Calculated properties

## Zn5FeScO8 (R3m)
r2SCAN+U results
net magnetic moment μ: 0.00 μ_B/atom

## Cs2NaEuF6 (Fm-3m, No. 225)
the Hubbard-I limit (on PBEsol, with multiplets scaled to measurement) results
valence-band-to-4f charge-transfer energy: 4.78 eV
lanthanide valence in the Hubbard-I approximation: 3

## Li4Mn3Sn2O9 (P63cm, No. 185)
HSE06 results
net magnetic moment μ: 0.00 μ_B/atom

## As4TeO13 (Imma, No. 74)
r2SCAN results
mean atomic volume: 17.2 Å³ per atom

## ScRuAs (P-62m, No. 189)
r2SCAN results
G-modulus: 89 GPa
elastic modulus: 228 GPa

## MoS3 (P-1, No. 2)
r2SCAN+rVV10 results
mean atomic volume: 18.2 Å³ per atom

## NaAgF2 (R-3m, No. 166)
r2SCAN results
net magnetic moment μ: 0.00 μ_B/atom

## HfTiMn4 (F-43m, No. 216)
PBEsol results
largest atomic magnetic moment: 0.66 μB
volume magnetization μ0M: 0.36 T
magnitude of the spin polarisation P at the Fermi energy: 28 %
energetic preference for ferromagnetism over the lowest-lying alternative ordering: 14 meV per magnetic atom

## CaAg2VO4 (P1, No. 1)
r2SCAN+U results
E_f: -2.02 eV per atom

## pyrochlore Bi2Ir2O7
r2SCAN results
E_f: -1.11 eV per atom

## Mn4AlSi3 (Cmcm, No. 63)
r2SCAN results
volumetric mass density: 5.47 g cm⁻³
atomization energy per atom: 4.10 eV per atom
total density of states (TDOS) at EF: 0.441 per eV per atom

## PtSe2 (Pbcn, No. 60), without spin polarization
r2SCAN+rVV10 results
E_f: -0.22 eV per atom